Crystal	Space group	Case	lab value	Method	Remark	Result
Rb3Rh2I9	R-3c	(01-12) surface	-	r²SCAN+rVV10	about 0.7 eV less on a face of like energy	semilocal electron affinity 4.62 eV; semilocal ionisation energy 5.91 eV
Cs3K(TeO3)2	P-3m1	(0001) surface	-	r²SCAN+rVV10	about 0.5 eV more on a face of like energy	semilocal electron affinity 0.35 eV; semilocal ionisation energy 4.11 eV
(001) CsBa3CN5F4 surface	P21212	-	-	r²SCAN+rVV10	-	semilocal electron affinity 1.62 eV; semilocal ionisation energy 4.91 eV
(100) IrYO4 surface	P21/c	-	-	r²SCAN+rVV10	-	semilocal electron affinity 4.43 eV; semilocal ionisation energy 4.58 eV
(001) Li4NaCs2SbTe2 surface	P4/nmm	-	-	r²SCAN+rVV10	-	semilocal electron affinity -0.16 eV; semilocal ionisation energy 1.18 eV
RaTiN2	Cmce	(010) surface	-	r²SCAN+rVV10	the crystal distorts in a learned potential	semilocal electron affinity -0.14 eV; semilocal ionisation energy 1.75 eV
(100) Sb2Se3 surface	Pnma	-	ionisation energy = 5.13 eV (orthorhombic, Pbnm setting, (100) face, XPS valence band edge and secondary electron cut-off); Sb2Se3 (Pnma): electron affinity = 4.15 eV	r²SCAN+rVV10	-	semilocal electron affinity 4.04 eV; semilocal ionisation energy 5.11 eV
(0001) HoHI2 surface	P63/mmc	-	-	r²SCAN+rVV10	4f levels left out	semilocal electron affinity 2.78 eV; semilocal ionisation energy 5.98 eV
(100) Tc3ReTl2O16 surface	P-1	-	-	r²SCAN+rVV10	-	semilocal electron affinity 6.24 eV
(10-10) WZn3O6 surface	R3	-	-	r²SCAN+rVV10	a learned potential puts a cut that couldn't be used 0.46 J/m² lower	semilocal electron affinity 3.27 eV; semilocal ionisation energy 6.19 eV
CsBH4	F-43m	(100) surface	-	r²SCAN+rVV10	-	semilocal electron affinity 1.02 eV; semilocal ionisation energy 6.94 eV
RbLaSi2Te2O12	P-3	(0001) surface	-	r²SCAN+rVV10	-	semilocal electron affinity 0.92 eV; semilocal ionisation energy 5.20 eV